{"compound": "TaTi₃Ge₄Si₄", "space_group": "C2", "method": "PET-OMat-S (machine-learned potential)", "energy of formation [eV/atom]": -0.45}
{"compound": "BiSbTe₃", "system": "atomically thin sheet", "method": "PBE", "energy of formation [eV/atom]": -0.17}
{"compound": "YScGaN₃", "space_group": "P3m1", "method": "r2SCAN", "energy of formation [eV/atom]": -1.36}
{"compound": "Cd₇HgTe₈", "space_group": "Cm", "method": "PBEsol", "energy of formation [eV/atom]": -0.34}
{"compound": "MoReSe₄", "space_group": "Cm", "method": "optB88-vdW", "energy of formation [eV/atom]": -0.37}
{"compound": "Hg₂Be₃S₂Se₃", "space_group": "R3m", "method": "PET-OMat-S (machine-learned potential)", "energy of formation [eV/atom]": -0.46}
{"compound": "ZnZr₂NiIn", "space_group": "Cmmm", "method": "SCAN", "remark": "doubtful: it includes the strain energy of another functional's geometry", "energy of formation [eV/atom]": -0.53}
{"compound": "ErSmMn₁₂As₇", "space_group": "P6̄", "method": "PBE", "energy of formation [eV/atom]": -0.37}
{"compound": "CaCdAsI", "space_group": "Pmm2", "method": "MS2", "remark": "doubtful: it includes the strain energy of another functional's geometry", "energy of formation [eV/atom]": -0.74}
{"compound": "PtSb", "space_group": "Fm-3m", "method": "r2SCAN", "energy of formation [eV/atom]": -0.32, "experimental value": "PtSb (P63/mmc): formation enthalpy = -105 kJ/mol (298.15 K, direct synthesis calorimetry)"}
{"compound": "ZrPt2NiSi4", "space_group": "Pm", "method": "PBEsol", "energy of formation [eV/atom]": -0.55}
{"compound": "RbNiP₃O₉", "space_group": "P6̄c2", "method": "PBE+U", "energy of formation [eV/atom]": -2.51}
{"compound": "magnesium metagermanate", "space_group": "C2/m", "method": "SevenNet-l3i5+D3(BJ) (machine-learned potential)", "energy of formation [eV/atom]": -2.12, "experimental value": "MgGeO3 (phase not stated): formation enthalpy = -1208.3 kJ/mol (298 K)"}
{"compound": "W₂Se₃Te", "system": "atomically thin sheet", "method": "PBE", "energy of formation [eV/atom]": -0.42}
{"compound": "SnGeS₂", "space_group": "P4/mmm", "method": "LDA", "energy of formation [eV/atom]": -0.41}
{"compound": "Hf₃RuN₄", "space_group": "R3̄m", "method": "rVV10", "remark": "doubtful: it includes the strain energy of another functional's geometry", "energy of formation [eV/atom]": -1.25}